DFT results

Task: estimate the HSEsol result for hexagonal zinc telluride [P6$_{3}$mc, hexagonal] (under biaxial strain of -0.75% in the (10$\bar{1}$0) plane).
Answer: calculated energy band gap 2.2 eV
In experiments on ZnTe (P63mc), the band gap is 2.3 eV (nanostructure, micro-photoluminescence of single nanowires at room temperature).